formula	space group	experiment	functional	remark	average volume per atom [A^3/atom]
RbBa2P5O15	Pc	volume 14.94 Å³/atom (173 K, diffraction)	MS2	-	15
La2O2Te	I4/mmm, no. 139	volume 22.13 Å³/atom (diffraction)	r²SCAN+D4	-	22
In2EuAs2	P6_3/mmc, no. 194	volume 27.42 Å³/atom (90 K, diffraction)	GGA-PBE	-	29
tetragonal Zn3P2	-	volume 18.59 Å³/atom (diffraction)	r²SCAN-L	-	18
MoSi2-type CuHf2	-	volume 18.64 Å³/atom (diffraction)	revTPSS	-	18
OsO2	P42/mnm	volume 10.75 Å³/atom (diffraction)	r²SCAN+rVV10	-	11
Ag7AsS6	P2_13, no. 198	volume 20.52 Å³/atom (diffraction)	MS2	-	20
ZnTmCsTe3	Cmcm, no. 63	volume 34.86 Å³/atom (153 K, diffraction)	r²SCAN+D3	-	35
CuBiOSe	P4/nmm, no. 129	-	PBE0	-	17
orthorhombic FeLaO3	-	volume 12.14 Å³/atom (275 K, diffraction)	r²SCAN0	-	12
C54 TiSi2	Fddd, no. 70	volume 14.14 Å³/atom (diffraction)	r²SCAN+D3	-	14
In4P6S18	P2_1/c, no. 14	volume 22.39 Å³/atom (diffraction)	revPBE	it relaxed far from the starting structure	33
FePS3	C2/m	volume 19.73 Å³/atom (diffraction)	revPBE	-	28
InHg7S6Cl5	P-1, no. 2	volume 25.02 Å³/atom (293 K, diffraction)	r²SCANh	-	26
fluorite UO2	-	volume 13.63 Å³/atom (diffraction)	revPBE	-	13
Pt2B	P63/mmc	-	HSE	-	13
CeN	Fm-3m	volume 15.73 Å³/atom (diffraction)	HSE06+D3	-	17
rocksalt InTe	-	volume 29.22 Å³/atom (diffraction)	B3LYP	-	33
InNaO2	R-3m, no. 166	-	SCAN	-	12
β-Mg2Si	-	volume 21.22 Å³/atom (diffraction)	HSE	-	21
CsCl-type AlRh	-	-	GGA-PBEsol	-	13
NiTa2S5	Cmcm, no. 63	-	r²SCANh	-	21
double perovskite AgTlCs2Br6	-	-	rev-vdW-DF2	-	34
Bi2Cs3Br9	P-3m1, no. 164	volume 38.79 Å³/atom (diffraction)	r²SCAN+rVV10	-	38
D022 Ni3V	-	volume 11.14 Å³/atom (diffraction)	GGA-PBE	-	11
hcp Re	P6_3/mmc, no. 194	volume 14.71 Å³/atom (diffraction)	r²SCAN+D4	-	15
Ru4CeP12	Im-3, no. 204	-	r²SCAN	-	15
EuKPSe4	P2_1/m, no. 11	volume 29.30 Å³/atom (173 K, diffraction)	rev-vdW-DF2	-	28
Rh3Ce	Pm-3m, no. 221	volume 16.28 Å³/atom (diffraction)	MS2	-	16
VYbO4	I4_1/amd, no. 141	volume 12.87 Å³/atom (diffraction)	AM05	-	13
rocksalt EuTe	Fm-3m, no. 225	volume 35.68 Å³/atom (diffraction)	r²SCAN+D4	-	35
Hg3Cs2S4	Ibam, no. 72	volume 29.19 Å³/atom (293 K, diffraction)	r²SCAN	-	30